First-principles data

tetragonal ordered Cs₀.₅K₀.₅HF₂ (I422) by r2SCAN → directionally averaged hole effective mass (harmonic mean) 3.161 mₑ
orthorhombic GaB₂N₃ (Imm2), (100) surface plane, d_slab = 6.8 Å by HSE06@PBE → valence band maximum below the vacuum level 6.7 eV
BiSb3Te6 (Pm) by LDA → calculated E_gap 0.0 eV [observed: BiSb3Te6 (alloy, R-3m): band gap = 0.17 eV (FTIR absorption edge)]
Cd6S5Se (P3m1), As substituting for S (site 5 of 5), 6.67% As by PBEsol (remark: doubtful: the moment doesn't fit the electron count, so bands are partly filled on this k-mesh) → total magnetization of the cell 0.555 Bohr magnetons, maximum spin magnetic moment on a single atom 0.116 Bohr magnetons
trigonal TiO₂ (P3₁21) by SevenNet-l3i5+D3(BJ) (machine-learned potential) → average volume per atom 17 Å3/atom [observed: TiO2 (P42/mnm): volume = 10.41 Å³/atom (diffraction)]
BaSrTi2O6 (Pm), neutral O interstitial, 30-atom cell, from the pure elements by PBEsol → defect formation enthalpy ΔHf 1.5 eV
monoclinic Nb₂SeS₃Br₄ (Cm) by rev-vdW-DF2 (remark: doubtful: it includes the strain energy of another functional's geometry) → formation energy per atom -1.0 eV atom⁻¹
trigonal ScAgGe (P31m), neutral silver-on-germanium antisite defect (Ag_Ge) (next to 3 Ag and 6 Sc), 27-site supercell, all Δμ = 0 relative to the elemental phases by PBEsol → defect formation enthalpy ΔHf 2.1 eV
β-BeO by Tersoff (force field) → average volume per atom 8 Å3/atom [observed: volume = 6.97 Å³/atom (diffraction)]
orthorhombic Pb₂SnSeTe₂ (Imm2), (100) surface plane, d_slab = 4.4 Å by PET-OMat-S (machine-learned potential) → surface energy per unit area 0.2 J m-2
NaCl-type RbH, neutral hydrogen self-interstitial (Hᵢ), supercell size: 32 atoms by PBEsol → maximum change in position of a host atom 1.244 Å
hexagonal BaFe₂Al₉ (P6/mmm), neutral iron-site vacancy (V_Fe), supercell size: 24 atoms by PBEsol → DOS near EF (about ±0.4 eV) 0.427 states/eV per atom
InTaS2Se2 (P21/c), (001) surface, 6.3 Å film by r2SCAN → electron affinity 4.9 eV
monoclinic Fe₂SbAsS₂ (P2₁) by HSE06 → calculated E_gap 1.4 eV
2H-Au by rSCAN → DOS near EF (about ±0.2 eV) 0.277 states/eV per atom, mean Fermi speed 13.98 10⁵ m/s
Pt4SiGe (I41/amd) by PBE (remark: doubtful: it includes the strain energy of another functional's geometry) → mixing enthalpy with respect to I4/mmm Pt₂Si and I4/mmm Pt₂Ge 12.66 meV per atom
TaWMo2 (P2/m) by LDA (VWN) → DOS near EF (about ±0.4 eV) 0.465 states/eV per atom
monoclinic ordered In₀.₆Ga₀.₂Al₀.₂P₀.₄As₀.₆ (Cm) by LDA → directionally averaged hole effective mass (harmonic mean) 0.339 mₑ
trigonal Te (P3121), (0001) surface, 4.0 Å film by SevenNet-0+D3(BJ) (machine-learned potential) (remark: doubtful) → surface energy per unit area 0.3 J m-2
rhombohedral ordered In₀.₅Ga₀.₅Se (R3m), ultrathin sheet, 4 monolayers by rVV10 (remark: doubtful) → electron affinity 4.9 eV
ZrSnS4 (P2/m) by HSE06 → calculated E_gap 0.5 eV
monoclinic GaAlO₃, (001) surface plane, d_slab = 5.6 Å by PBE → valence band maximum below the vacuum level 7.0 eV
rhombohedral Au₅Sn (R32) by r2SCAN → DOS near EF (about ±0.4 eV) 0.259 states/eV per atom
2H-WSSe (P63mc), Sb substituting for Se, 1 in 8 by HSE06 → calculated largest energy gap near the Fermi level 1.062 eV, calculated energy of the lowest unoccupied state relative to the highest occupied state 0.000 eV [observed: WSSe (P3m1): optical gap = 1.9 eV (film, 1 layer, 0 K, photoluminescence)]